DFT results

[DFT (LDA)] Li2O8IBr (I-4m2) (remark: doubtful: it includes the strain energy of another functional's geometry): formation energy = -0.5 eV atom⁻¹
[PET-OMAD-S (machine-learned potential)] NaBiTi2O6 (R3), +2.4% (0001) biaxial strain: atomic volume = 12 Å³ per atom
[DFT (PBEsol)] ScPt6Ga (P4/mmm): lowest zone-center optical phonon frequency (negative if imaginary) = 80.37 cm-1
[HSE06+D3] ordered AlTe0.5Se0.5 (P63mc) (remark: without LO-TO splitting): maximum zone-center phonon frequency (no LO-TO splitting) = 453 cm-1
[r2SCAN+SOC] PdSe2 (Pa-3), at 10 GPa: atomic volume = 19 Å³ per atom [observed: PdSe2 (Pbca) at ambient pressure: volume 21.20 Å³/atom (diffraction)]
[hybrid DFT (HSE06)] FeNi3Ag (Cmcm): magnetic moment per atom = 1.1 μB/atom
[mBEEF] In2Ga3P4Sb (R3m) (remark: doubtful: it includes the strain energy of another functional's geometry): formation energy = -0.3 eV atom⁻¹
[DFT (LDA)] Sn2HfF8 (C2/m) (remark: doubtful: it includes the strain energy of another functional's geometry): formation energy = -3.2 eV atom⁻¹
[DFT (r2SCAN)] Nb3VCrN5 (R3m): density of electronic states g(E) within roughly 0.2 eV on either side of the Fermi level = 0.432 states/eV per atom, spin polarisation of the electronic states near the Fermi level = 22.26 %, largest atomic spin magnetic moment = 2.499 Bohr magnetons
[PBEsol+DMFT] Mn2Fe3Al (P4/mmm), on the lattice of Ti2Fe3Al: largest local d moment surviving at long times in the paramagnet = 2.517 Bohr magnetons, largest instantaneous d-electron local moment = 3.007 Bohr magnetons
[SevenNet-l3i5 (machine-learned potential)] ZrTaSi3C5 (Cm): formation energy = -0.1 eV atom⁻¹
[DFT (r2SCAN)] ZnLa2MnO6 (R-3): bulk modulus B = 176 GPa